Calculated properties

Q: What does r2SCAN+U give for RbLiMnI4 (I-4)?
A: The maximum magnetic moment on an individual atom is 4.54 μB, the magnetization is 0.00 T and the energy of the lowest non-ferromagnetic order relative to the ferromagnetic state is -1 meV per magnetic atom.

Q: What does r2SCAN give for BaMnAs2 (Imm2)?
A: The magnetization M is 0.00 μ_B/atom.

Q: What does PBEsol+DMFT at 600 K with a fixed double counting, paramagnetic give for FeGe2 (Fm-3m) (double counting: fixed, kelvin: 600)?
A: The charge gap of the paramagnetic DMFT solution is 0.0 eV, the DMFT mass enhancement is 1.9, the coefficient of the T-linear electronic heat capacity per formula unit in DMFT is 14.8 mJ/(mol K²), the DMFT long-time local moment along one axis in the paramagnetic state, maximum over sites is 0.9 μB and the largest equal-time local moment ⟨m_z²⟩^(1/2) from dynamical mean-field theory (DMFT) is 1.89 μB.
In experiments on FeGe2 (I4/mcm), the band gap is 0 eV (metallic, no gap).

Task: estimate the r2SCAN result for HgTe (F-43m).
Answer: E_form -0.20 eV/atom
When it is measured, the formation enthalpy is -7.6 kcal/mol (298 K).

Task: estimate the r2SCAN result for Zr2BiSb3 (P2_1/m).
Answer: magnetization M 0.00 μ_B/atom

Q: What does r2SCAN give for AgFeCl3 (R3c)?
A: The cell volume per atom is 21.1 A^3/atom.

Task: estimate the r2SCAN result for Ca2YbRuO6 (P2_1/c).
Answer: maximum magnetic moment on an individual atom 1.58 μB, magnetization 0.00 T and energy of the lowest non-ferromagnetic order relative to the ferromagnetic state -28 meV per magnetic atom

Task: estimate the r2SCAN result for ZrV2H6 (I4_1md).
Answer: calculated density 5.30 g/cm³, energy above the convex hull of competing phases 61 meV/atom, cohesive energy per atom 3.57 eV/atom and electronic DOS g(EF) 0.26 per eV per atom